Formula, Space group, System, Method, Remark, Result, lab value
silver indium diselenide (AgInSe2), Pna2_1, "(010) face, t_film = 8.5 Å", r2SCAN, -, specific surface energy 0.32 J/m², -
delafossite ScAgO2, -, "(11-20) face, t_film = 8.0 Å", MGGAC, -, CBM depth below vacuum 2.32 eV, -
Sc4ZrO, P-1, "neutral Sc vacancy defect (v_Sc) (14-fold site), supercell size: 36 atoms, reference: pure elements", r2SCAN, -, defect formation enthalpy ΔHf 2.19 eV, -
Cs3LaI6, P4_2/m, "I-site Se (Se_I) (5-fold site), substituted fraction x = 1/24", PBEsol, -, energy of substitution 2.14 eV, -
SrNiSn2Ge, I4mm, "neutral Sr vacancy defect (v_Sr), supercell size: 25 atoms, reference: pure elements", BEEF-vdW, doubtful: it includes the strain energy of another functional's geometry, defect formation enthalpy ΔHf 2.50 eV, -
Ti3AlC, R-3m, "Al-site Ni (Ni_Al), substituted fraction x = 1/7", LDA, doubtful: it includes the strain energy of another functional's geometry, energy of substitution 1.14 eV, -
MnFe2Al, I4/mmm, "Ru substituting for Fe, 1 in 16", PBEsol, -, "unit cell dimension a 3.976 angstrom; lattice constant c 5.613 angstrom; doped-site bond distance d_avg, averaged over the 8 nearest neighbours 2.475 angstrom; relative change in volume per atom 1.250 %", -
strontium orthostannate (Sr2SnO4), Pbam, "neutral Sn vacancy defect (v_Sn), 28 atoms per supercell", r2SCAN, -, calculated widest band gap in the vicinity of the Fermi level 1.988 eV, "undoped Sr2SnO4 (Cmce): optical gap 4.6 eV (roughly, at an unstated temperature, by optical absorption)"
copper aluminum telluride (CuAlTe2), P3m1, -, r2SCAN, -, volume per atom 27.6 Å3/atom, -
CaLa2Te3, P-3m1, -, r2SCAN+SOC, -, ΔEf -1.85 eV atom⁻¹, -
Ga3Al3As4Sb2, P3m1, "neutral Sb self-interstitial (Sb_i), 48 atoms per supercell", HSE06, -, calculated energy of the lowest unoccupied state relative to the highest occupied state 0.000 eV, -
SnHgS2, P-3m1, "(10-10) face, t_film = 12.6 Å", HSEsol, doubtful: it includes the strain energy of another functional's geometry, specific surface energy 0.28 J/m², -
WRhPt, I4mm, "(110) face, t_film = 7.8 Å", PBEsol, -, E_vac − EF 5.05 eV, -
Ti4Ta3NbC8, P-1, "C-site B (B_C) (site 4 of 4), substituted fraction x = 1/16", HSE06, doubtful: it includes the strain energy of another functional's geometry, energy of substitution 0.45 eV, -
NbW3CN3, Cm, "W-site Sb (Sb_W) (next to 1 C and 5 N), substituted fraction x = 1/9", r2SCAN, -, mean density of states in a window of roughly ±0.4 eV centred on EF 0.340 states/eV per atom, -
CsCo2P2, I4/mmm, -, MACE-MPA-0 (machine-learned potential), without LO-TO splitting, highest Γ-point phonon frequency 306 cm^-1, -
Y6Ge2Se3S, P-1, "neutral Y vacancy defect (v_Y) (next to 1 Ge, 2 S and 3 Se), 36 atoms per supercell", r2SCAN+SOC, -, mean density of states in a window of roughly ±0.4 eV centred on EF 0.218 states/eV per atom, -
MnNi3, P6_3/mmc, -, PBEsol, -, magnetic moment per atom 1.12 μB/atom, "MnNi3 (Cu3Au type, Pm-3m): saturation moment per atom 1.1 μB (0 K, ordered state)"
La2RuPd, Fm-3m, "neutral Pd on the La site (Pd_La), 32 atoms per supercell", HSE12s, -, mean density of states in a window of roughly ±0.4 eV centred on EF 0.520 states/eV per atom, -
Sb6STe8, -, "neutral S-on-Sb antisite (site 3 of 3) in a sheet, 30-atom cell, from the pure elements", r2SCAN, -, defect formation enthalpy ΔHf 1.53 eV, -
gallium-III, I4/mmm, -, LDA, -, mean density of states in a window of roughly ±0.2 eV centred on EF 0.345 states/eV per atom; average Fermi velocity 17.50 10⁵ m/s, -
Ti4CoPd, P4/mmm, "(110) face, t_film = 8.5 Å", r2SCAN+rVV10, doubtful: it includes the strain energy of another functional's geometry, specific surface energy 2.32 J/m², -
Ti5Zn2Ga5, C2/m, "neutral Zn vacancy defect (v_Zn), 36 atoms per supercell", optPBE-vdW, -, mean density of states in a window of roughly ±0.4 eV centred on EF 0.690 states/eV per atom, -
Ga2AlP2As, Pmm2, -, PBEsol, -, unit cell dimension a 3.905 angstrom; b 3.906 angstrom; lattice constant c 16.55 angstrom, -